[AM05] Cr1 Rh5 in P4/mmm: electronic density of states near the Fermi level (within about 0.2 eV) = 1.166 states/eV per atom
[r2SCAN] C1 Si7 Sn8 in R3m: average volume per atom = 26 Å³ per atom
[PBEsol+DMFT] Co3Ga in Pm-3m: largest paramagnetic-state d-shell local moment at long times = 0.700 μB, largest unscreened (instantaneous) d-shell local moment = 1.548 μB, quasiparticle mass renormalisation = 2.279
[r2SCAN] Co2 Ga2 Ir1 Ni3 in P4̄m2: net magnetic moment μ = 0.6 μ_B/atom
[PBEsol] Cd2 O10 P2 U1 in C2/m: Debye characteristic temperature from elastic data = 356.2 K
[HSE06] Lu1 Te2 Tl1 in P6₃/mmc: computed smallest valence-to-conduction band gap at the same k-point = 2.420 eV, G_VRH = 19.35 GPa, aggregate Young's modulus Y (VRH) = 48.50 GPa, elastic tensor component C11 = 56.75 GPa, elastic tensor component C12 = 19.39 GPa, elastic tensor component C13 = 20.67 GPa
[HSE06] Au5 Fe1 Mn1 Pt1 in Pmm2: net magnetic moment μ = 1.0 μ_B/atom
[r2SCAN+D4] C₁₄H₂₀CuF₁₂N₂O₂ in P2/c: net magnetic moment μ = 0.0 μ_B/atom
[WC] Ag1 Au6 Pt1 in I4/mmm: electronic density of states near the Fermi level (within about 0.2 eV) = 0.304 states/eV per atom
[PBEsol] MnCoBi3 in Cmmm, +5.4% shear strain between [001] and [010]: net magnetic moment μ = 0.8 μ_B/atom
[HISS] Ce1 Ni1 in Cmcm: computed electronic band gap = 0.0 eV; vs experimental value: band gap = 0 eV (a metal, no gap)
[LAK] lanthanum(III) bromide (LaBr₃) in P6₃/mmc (remark: doubtful: it includes the strain energy of another functional's geometry): formation enthalpy = -2.3 eV atom⁻¹; vs experimental value: LaBr3 (P63/m): formation enthalpy = -907.3 kJ/mol (powder, 298.15 K, solution calorimetry in HCl)
[PBEsol] Cu1 Li8 in C2/m, cell parameters taken from Ag₈Cu: electronic density of states near the Fermi level (within about 0.2 eV) = 0.430 states/eV per atom
[r2SCAN] Ge1 S2 Sn4 Te3 in I4/mmm: crystal density = 5.848 g/cc, mean distance to the closest neighbouring atom = 2.967 Å, lattice constant a = 4.303 Å, lattice parameter c = 30.50 Å, average distance from the Ge site to its 6 nearest neighbors = 2.992 Å
[PBEsol] bunsenite (nickel(II) oxide), ε_biax = -0.8% in the (001) plane (remark: not the ground state; doubtful; without LO-TO splitting): highest Γ-point phonon frequency = 365 cm^-1; vs experimental value: NiO (Fm-3m): highest zone-centre phonon = 399 cm⁻¹ (at room temperature, by infrared reflectivity, on a single crystal)
[rev-vdW-DF2] Ge3 S2 Te4 in P3m1: average volume per atom = 25 Å³ per atom
[rev-vdW-DF2] krypton (Kr) in Fm3̄m: average volume per atom = 46 Å³ per atom
[sX-LDA] La2CdZnP2O2 in P-4m2, on the lattice of La2CdZnAs2O2: computed smallest valence-to-conduction band gap at the same k-point = 1.577 eV
[PET-OMAD-S (machine-learned potential)] Mg2 S1 Se3 Zn2 in P3m1: average volume per atom = 23 Å³ per atom
[EAM (force field)] Fe7 Ni1 in Cmmm, ε_biax = +3.6% in the (001) plane: strain energy = 31.52 meV atom⁻¹, average of the two in-plane principal stresses (tension taken as positive) = 11.15 GPa
[PBEsol] YFe2C6 in P-31m (remark: without LO-TO splitting): highest Γ-point phonon frequency = 1171 cm^-1
[r2SCAN] AlB2-type chromium diboride in P6/mmm, ε_biax = -1% in the (0001) plane: net magnetic moment μ = 0.7 μ_B/atom
[r2SCAN] C2 Mo1 Zr2 in P4/mbm: formation enthalpy = -0.5 eV atom⁻¹
[PBEsol] S1 Se3 Sn4 in C2/m, -2.4% [001] uniaxial strain: average volume per atom = 25 Å³ per atom